| Crystal | Space group | Case | Method | Remark | Result | experimental value |
|---|---|---|---|---|---|---|
| cubic SrTiO3 | Pm-3m | +2% biaxial strain in the (110) plane, other dimensions held | DFT (PBE) | - | ΔE vs. the undeformed cell 11.33 meV atom⁻¹; average in-plane stress (tensile positive) 7.424 GPa | - |
| CuO2 | Fd-3m | +2% biaxial strain in the (001) plane, other dimensions held | DFT (PBE) | - | calculated band gap 0.0 eV | - |
| In₂BrI | Cm, no. 8 | - | DFT (LDA) | - | atomic volume 31 Å³ per atom | - |
| RuLaBa₂O₆ | P1̄, no. 2 | P = 5 GPa | DFT (PBE) | - | density 6.565 g cm⁻³; mean nearest-neighbor separation 2.154 Å; minimum Ru–neighbor distance d_min 1.961 Å | - |
| MoWB₄ | R3̄m, no. 166 | biaxially strained by -1.5% in the (101̄0) plane | DFT (PBEsol) | - | unit cell dimension a 3.006 Å; lattice parameter c 41.09 Å; density 10.13 g cm⁻³; mean nearest-neighbor separation 1.914 Å; d_min(W–first shell) 2.186 Å; maximum first-shell W–neighbour separation r_max 2.361 Å | - |
| HgMgSe₂ | R3m, no. 160 | - | PET-OMAD-S (machine-learned potential) | - | softest optical mode frequency at q = 0 (negative if unstable) 27.80 1/cm | - |
| B₈N₇P | Pm, no. 6 | -0.8% axial strain in the [010] direction | DFT (PBEsol) | - | atomic volume 7 Å³ per atom | - |
| AlTaO₄ (aluminum orthotantalate) | Cmmm, no. 65 | - | GW (G0W0@LDA) | - | calculated band gap 3.8 eV | - |
| ZrReB4 | P-6m2 | - | r²SCAN+rVV10 | - | density of electronic states g(E) within roughly 0.4 eV on either side of the Fermi level 0.281 states/eV per atom | - |
| InY₂N₃ | Immm, no. 71 | - | SevenNet-0+D3(BJ) (machine-learned potential) | - | atomic volume 14 Å³ per atom | - |
| Mg₂SnO₄ (magnesium orthostannate) | Pbam, no. 55 | - | DFT (r2SCAN) | - | transverse elastic wave velocity in the polycrystal 4.263 km/s; Debye temperature ΘD from the average sound velocity 631.6 K | Mg2SnO4 (spinel, Fd-3m): transverse speed of sound 3.91 km/s (polycrystal) |
| InSbNAs | P3m1, no. 156 | - | DFT (r2SCAN) | without LO-TO splitting | top zone-centre optical mode 459 1/cm | - |
| PdSr₂O₃ | Immm, no. 71 | +1% axial strain in the [001] direction | DFT (r2SCAN) | - | maximum first-shell O–neighbour separation r_max 2.064 Å; mean lateral strain ε_lat -0.233 % | - |
| Au₄NF | P4̄3m, no. 215 | - | DFT (PBEsol) | without LO-TO splitting | top zone-centre optical mode 668 1/cm | - |
| Al₅InP₆ | Cm, no. 8 | - | SevenNet-0 (machine-learned potential) | - | atomic volume 22 Å³ per atom | - |
| TiHfSi₂ | P2₁/m, no. 11 | - | DFT (PBE) | - | atomic volume 16 Å³ per atom | - |
| GeSi₁₃ | R3m, no. 160 | biaxially strained by +2% in the (0001) plane | GFN1-xTB (tight binding) | - | me* 0.35 m₀ | - |
| SnGe₃O₈ | P2, no. 3 | +2% axial strain in the [001] direction | DFT (PBEsol) | - | atomic volume 10 Å³ per atom | - |
| C15 Co₂Ti | Fd3̄m, no. 227 | - | optB88-vdW | - | total DOS at the Fermi energy 1.433 states/eV per atom | - |
| IrPtGeSi | P4mm, no. 99 | in the PtNiGeSi lattice | DFT (PBE) | - | density of electronic states g(E) within roughly 0.2 eV on either side of the Fermi level 0.360 states/eV per atom; mean magnitude of the group velocity on the Fermi surface 5.534 10⁵ m/s | - |
| spinel dicobalt silicate | - | biaxially strained by -0.5% in the (001) plane | DFT (PBE) | - | atomic volume 10 Å³ per atom | unstrained Co2SiO4 (Pnma): volume 10.57 Å³/atom (diffraction) |
| CrO₃ (chromic anhydride) | Ama2, no. 40 | biaxially strained by -2.4% in the (001) plane | PBE+D3(BJ) | - | calculated lowest direct band-gap energy E_dir 1.920 eV | unstrained CrO3 (Ama2): optical gap 2.0 eV (crystalline) |
| SnPbNa₂O₄ | P6̄m2, no. 187 | - | SevenNet-l3i5 (machine-learned potential) | - | formation energy from the elements -1.3 eV atom⁻¹ | - |
| Ga4AlAs5 | Imm2 | -1.5% uniaxial strain along [100] | DFT (PBEsol) | - | me* 0.04 m₀ | - |
| Sn₃Si₃C₂ | P3m1, no. 156 | - | MS2 | - | calculated band gap 0.0 eV | - |
| Sc2Cl3Br3 | R3 | - | SevenNet-0+D3(BJ) (machine-learned potential) | - | isotropic shear modulus μ (Hill approximation) 7.11 GPa; aggregate Young's modulus Y (VRH) 17.72 GPa; c11 34.17 GPa; c12 10.77 GPa; c13 1.72 GPa; c33 17.08 GPa | - |
| GeSnO₄ | P2₁, no. 4 | - | DFT (PBE) | - | atomic volume 20 Å³ per atom | - |
| NiPdAu₂Si₄ | Pm, no. 6 | - | DFT (PBEsol) | - | atomic volume 15 Å³ per atom | - |
| Pd₃P₂S₈ (palladium thiophosphate) | P3̄m1, no. 164 | biaxially strained by -0.5% in the (0001) plane | PBE+D3(BJ) | - | softest optical mode frequency at q = 0 (negative if unstable) 79.03 1/cm; ε∞ (isotropic average) 7.296; static refractive index n(0) averaged over directions 2.701 | - |
| CeAlGe | I41md | - | DFT (PBEsol) | - | atomic volume 22 Å³ per atom | - |
| GaIn6P7 | R3m | - | MACE-MPA-0 (machine-learned potential) | - | c44 25.88 GPa | - |
| Ru4GeSi3 | R3 | - | PET-MAD-S 1.6+D3(BJ) (machine-learned potential) | - | softest optical mode frequency at q = 0 (negative if unstable) 128.9 1/cm | - |